First-principles data

B2NAs (space group P-6m2), on the lattice of B2NP | rev-vdW-DF2 | density of electronic states g(E) within roughly 0.2 eV on either side of the Fermi level: 0.011 states/eV per atom
layered perovskite TiLaKO₄ | SevenNet-0 (machine-learned potential) | cell volume per atom: 14.6 Å^3/atom; vs experimental value: volume = 14.20 Å³/atom (298 K, diffraction)
delafossite copper indium oxide (space group R-3m, No. 166) | GGA-PBEsol | cell volume per atom: 13.5 Å^3/atom; vs experimental value: volume = 13.60 Å³/atom (diffraction)
NiSi (nickel monosilicide) (space group Pnma, No. 62), cell parameters taken from PtSi | GGA-PBEsol | average nearest-neighbor distance ⟨dNN⟩: 2.385 Å | ⟨dNN⟩ (Ni site, 10-fold coordination): 2.666 Å
CsCl-type cesium iodide (space group Pm-3m, No. 221), at 4 GPa | GGA-PBEsol (remark: doubtful) | orientationally averaged effective hole mass (harmonic average): 0.705 mₑ
W₂Se₃Te (space group P3m1, No. 156), P3m1 atomic arrangement with 20% mixed pairs | PBE+D3(BJ) | theoretical density: 9.706 g/cm3 | average nearest-neighbor distance ⟨dNN⟩: 2.569 Å
InScN₂ (space group P3m1, No. 156) | GW (G0W0 from PBE) | calculated band gap Eg: 1.95 eV
Ta₂Ni₂Cd₂O₉ (space group P-3c1, No. 165) | PBE+U | cell volume per atom: 12.3 Å^3/atom
ZnMgSSe (space group P3m1, No. 156), (0001) biaxial strain, ε∥ = +3%, ε⊥ = 0 | GGA-PBE | orientationally averaged effective hole mass (harmonic average): 0.504 mₑ | strain energy: 14.60 meV/atom | mean biaxial stress (tension positive): 3.238 GPa
Ruddlesden-Popper Sr2ZrO4 (space group I4/mmm) | PET-MAD-S 1.6 (machine-learned potential) | cell volume per atom: 15.5 Å^3/atom
WSnO₅ (space group Pmc2₁, No. 26), -1% strain applied along the [001] axis | GGA-PBEsol | lowest optical phonon frequency at Γ (imaginary shown as negative): 37.35 cm-1 | ⟨ε∞⟩: 3.896 | directionally averaged long-wavelength refractive index: 1.974
GaInPSb (space group P3m1, No. 156), +1% isotropic strain within the (0001) plane | GGA-PBE | cell volume per atom: 28.8 Å^3/atom
Bi₅Pb (space group P-62m, No. 189), at 6 GPa | PET-MAD-S 1.6 (machine-learned potential) | cell volume per atom: 28.5 Å^3/atom
L12-ordered PtFe₃ | vdW-DF-cx | cell volume per atom: 12.4 Å^3/atom; vs experimental value: volume = 14.49 Å³/atom (diffraction)
GeBi₂Sb₂Te₇ (space group P-3m1, No. 164) | DFT-LDA | single-crystal elastic constant C33: 59.01 GPa | single-crystal elastic constant C44: 40.66 GPa
TiSiC₂ (space group Cm, No. 8) | GGA-PBE | cell parameter a: 36.86 Å | lattice constant b: 3.209 Å | c lattice constant: 5.607 Å | theoretical density: 3.507 g/cm3 | average nearest-neighbor distance ⟨dNN⟩: 1.931 Å | interaxial angle β in the conventional cell: 92.62 degrees
dolomite-type MgCdC2O6 (space group R-3), +1.8% shear strain between [1-100] and [0001] | GGA-PBE (remark: without LO-TO splitting) | ω_max(Γ): 1393 cm-1
MgCd₄Te₅ (space group R3m, No. 160) | GGA-PBEsol | theoretical density: 5.422 g/cm3 | average nearest-neighbor distance ⟨dNN⟩: 2.804 Å | cell parameter a: 4.587 Å | c lattice constant: 56.07 Å | ⟨dNN⟩ (Mg site, 4-fold coordination): 2.790 Å
In₂PAs (space group P-4m2, No. 115) | PBE+D2 | calculated band gap Eg: 0.00 eV
Al₆Co₂Ag (space group P4/mmm, No. 123), at 4 GPa | PET-OMat-S (machine-learned potential) | cell volume per atom: 15.7 Å^3/atom
Mg4ZnCdO6 (space group Pm), +1% biaxial strain in the (001) plane | GGA-PBEsol | me*: 0.27 mₑ
L12 AuFe₃ | MACE-MPA-0 (machine-learned potential) | shear modulus (VRH average): 60.37 GPa | Young's modulus (Voigt–Reuss–Hill average): 161.3 GPa | single-crystal elastic constant C11: 207.2 GPa | single-crystal elastic constant C12: 141.8 GPa | single-crystal elastic constant C44: 90.89 GPa | VRH Poisson's ratio: 0.336
In₂Co₃Mn₃N₂ (space group Pmmm, No. 47) | GGA-PBE (remark: doubtful: it includes the strain energy of another functional's geometry) | ΔEf: -0.08 eV/atom
SnRu₃YSi (space group P-6m2, No. 187), +3.6% isotropic strain within the (0001) plane | r2SCAN meta-GGA (remark: doubtful) | density of electronic states g(E) within roughly 0.2 eV on either side of the Fermi level: 0.701 states/eV per atom
SiSbAsO₇ (space group P6₃, No. 173), at 10 GPa | HSE06@PBE | calculated band gap Eg: 4.08 eV
Co (space group Fm-3m), +1.5% uniaxial strain along [111] | r2SCAN meta-GGA | density of electronic states g(E) within roughly 0.2 eV on either side of the Fermi level: 0.653 states/eV per atom | average band velocity magnitude at EF: 5.469 10⁵ m/s | spin polarisation of the electronic states near the Fermi level: -59.43 % | largest atomic spin magnetic moment: 1.964 μB; vs experimental value: Co (cubic close-packed (fcc), nanocrystalline, Fm-3m): ordered moment = 1.8 μB (film, 21.6 nm, for Co, 300 K, SQUID magnetometry)
HfPtS2Te2, sheet, +3% uniaxial strain in its plane, at right angles to a shortest lattice vector | optB86b-vdW (remark: doubtful) | density of electronic states g(E) within roughly 0.2 eV on either side of the Fermi level: 0.219 states/eV per atom
CoNi3Si4 (space group R3) | r2SCAN meta-GGA (remark: doubtful: it includes the strain energy of another functional's geometry) | ΔEf: -0.42 eV/atom
GaTi₆As (space group P-6m2, No. 187), +1% isotropic strain within the (0001) plane | SevenNet-l3i5 (machine-learned potential) | cell volume per atom: 16.2 Å^3/atom
LiAsBr₄ (space group C2/m, No. 12) | PBE+D3(BJ) | B0: 17 GPa
Pt3CoSi4 (space group Pm) | DFT-LDA | density of electronic states g(E) within roughly 0.2 eV on either side of the Fermi level: 0.264 states/eV per atom
CuGaSn2O6 (space group R3) | GGA-PBEsol (remark: doubtful) | density of electronic states g(E) within roughly 0.2 eV on either side of the Fermi level: 0.184 states/eV per atom